Crystal, Space group, Theory, Electronic part of the relative permittivity at the r²SCAN level, experimental value
NaRhO2, Fd-3m, r²SCAN, 5.96, -
Sr2NiH4, C2/m, r²SCAN, 5.88, -
K3SbO4, Pmn21, r²SCAN, 2.39, -
LiAlS2, Pna21, r²SCAN, 3.99, -
Li2AlRhS4, P2/c, r²SCAN, 7.59, -
MgBeO2, Pna21, r²SCAN, 2.89, -
beta-NaLiSO4, -, r²SCAN, 2.25, -
Rb2SbBrCl4, C2, r²SCAN, 3.59, -
beta-Ca3Al2N4, -, r²SCAN, 5.06, -
pyrargyrite (Ag3SbS3), R3c, r²SCAN, 7.92, -
Li2Mg3Te4, P-43m, r²SCAN, 4.79, -
monazite-type CaSO4, P21/c, r²SCAN, 2.72, "CaSO4 (anhydrite, Cmcm): electronic permittivity 2.5 (polycrystal, at optical frequencies)"
GeCl2, Pnma, r²SCAN, 4.39, -
BaYO(BO3), P-6, r²SCAN, 3.40, -
Cs2CaCl4, I4/mmm, r²SCAN, 2.51, -
K3UO2F5, I41/a, r²SCAN, 2.30, -
ZnGeN2, Pmc21, r²SCAN, 5.55, -
orthorhombic PbBr2, -, r²SCAN, 5.48, -
Li5Tc3O13, P21, r²SCAN, 3.10, -
Tl2HfO2F2, I4/mmm, r²SCAN, 3.88, -
ordered Lu2W1.5Mo1.5O12, C2, r²SCAN, 4.15, -
K2PdBr2F2, Cmmm, r²SCAN, 3.39, -
AgAu3O4, P-1, r²SCAN, 9.64, -
Si2O3F2, Fdd2, r²SCAN, 1.96, -
SrSiO3, Pm-3m, r²SCAN, 3.67, -
LaAuSeS, Pbcm, r²SCAN, 9.79, -
Ga3PSe3, C2221, r²SCAN, 7.63, -
Na2Be4CP2, I4/mmm, r²SCAN, 7.25, -
BPS3, P213, r²SCAN, 4.63, -
antifluorite Li2O, -, r²SCAN, 2.74, electronic permittivity 2.68 (infrared reflectivity)
Sr2SnO4, P42/ncm, r²SCAN, 3.64, -
Sr2MgPoO6, R-3, r²SCAN, 4.00, -